[PBE] R8 silicon in R-3, #148, under 2.5 GPa (remark: without LO-TO splitting): highest zone-center phonon frequency = 489 cm⁻¹ [measured: Si (diamond cubic, Fd-3m) at ambient pressure: highest zone-centre phonon 520 cm⁻¹ (single crystal, micro-Raman)]